Calculated properties

## KInSe2 in I4/mcm
DFT-r2SCAN results
volume: 28.8 Å3/atom
measured: KInSe2 (C2/c): volume 31.17 Å³/atom (diffraction)